First-principles data

TiAl4 [R-3m], on the lattice of CoAl4 by PBE → theoretical E_gap 0.00 eV
CuAu-ordered InGaP2 by r²SCAN → theoretical E_gap 1.36 eV [experiment: InGaP2 (phase not stated): band gap 1.8 eV]
Sc2AsN [Cm], on the lattice of Ga2AsN by PBEsol → theoretical E_gap 0.52 eV
Au2BiSn [P-6m2] by rSCAN → theoretical E_gap 0.00 eV
CaGe2 [P-3m1] by revTPSS → theoretical E_gap 0.00 eV
TlGeI3 [R3m], +1.6% uniaxial strain along [0001] by HSE06@PBE → theoretical E_gap 1.40 eV
SnSSe [P3m1], P3m1 order with 40% unlike pairs by HSE06@PBE → theoretical E_gap 1.05 eV [experiment: SnSSe (alloy, P-3m1): band gap 1.59 eV (nanostructure, diffuse reflectance)]
HfPtS2Se2 [P2/m] by HSE03 → theoretical E_gap 0.91 eV